DFT results

We ran GGA-PBEsol on rock-salt magnesium sulfide and found that its compression modulus is 79 GPa. In the lab, MgS (Fm-3m) shows a bulk modulus of 78.9 GPa (powder, high-pressure equation of state).
When Ag2W3O9 (space group P-3m1) is calculated with PET-OMAD-S (machine-learned potential), the compression modulus is 235 GPa.
We ran MACE-MPA-0 (machine-learned potential) on MgCuAl4O8 (space group F-43m) and found that its compression modulus is 180 GPa.
We ran MACE-MPA-0 (machine-learned potential) on ScInC3N6 (space group R3c) and found that its compression modulus is 76 GPa.
We ran PET-MAD-S 1.6+D3(BJ) (machine-learned potential) on BP (space group R-3m) and found that its compression modulus is 168 GPa. When BP (zinc blende, F-43m) is measured, the bulk modulus is 174 GPa (powder, 300 K, XRD in diamond anvil cell).
We ran GGA-PBE on Lu2CdS4 thiospinel and found that its compression modulus is 66 GPa.
When nickel(II) bromide (NiBr2) (space group R-3m) is calculated with DFT-LDA, the compression modulus is 34 GPa. Experimentally, it has a bulk modulus of 26.8 GPa.
We ran MACE-MPA-0 (machine-learned potential) on Zr3TaC4 (space group Pm-3m) and found that its compression modulus is 307 GPa.
We ran SevenNet-0 (machine-learned potential) on B2 ScAl (space group Pm-3m) and found that its compression modulus is 87 GPa.
When MgCd7Se3Te5 (space group Cm) is calculated with PET-OMAD-S (machine-learned potential), the compression modulus is 43 GPa.
We ran EAM (force field) on Mo6AgPt (space group Pm-3) and found that its compression modulus is 237 GPa.
When fcc magnesium is calculated with DFT-LDA, the compression modulus is 39 GPa. Measurements on Mg (hcp, P63/mmc) find a bulk modulus of 35.4 GPa (polycrystal).